Simulation summary

PBEsol predicts that VWO5 (space group I4mm) has a volume per atom of 16.4 Å³ per atom. MACE-MPA-0 (machine-learned potential) gives NbW2CN2 (space group Pm) a volume per atom of 11.2 Å³ per atom. PBEsol gives B8 AlAs a volume per atom of 18.0 Å³ per atom. Experiment gives AlAs (F-43m) a volume of 22.67 Å³/atom (diffraction). r2SCAN predicts that Sn2Cs2Cl3Br3 (space group Pmm2) has a volume per atom of 37.7 Å³ per atom. PBEsol gives Ti2ZrPb3O9 (space group P4mm) (remark: doubtful: it relaxed to a cell whose proportions differ from the given one's by over 8%) a volume per atom of 13.1 Å³ per atom. PET-OMAD-S (machine-learned potential) predicts that NbHfPb2O6 (space group P4/mmm) (-1.2% biaxial strain in the (110) plane) has a volume per atom of 13.3 Å³ per atom. PET-OMAD-S (machine-learned potential) gives Ga8PAs6Sb (space group Pmm2) (+1% biaxial strain in the (001) plane) a volume per atom of 23.3 Å³ per atom. PET-OMAD-S (machine-learned potential) gives VTiTa2C4 (space group P2/m) (-2% biaxial strain in the (010) plane) a volume per atom of 9.9 Å³ per atom.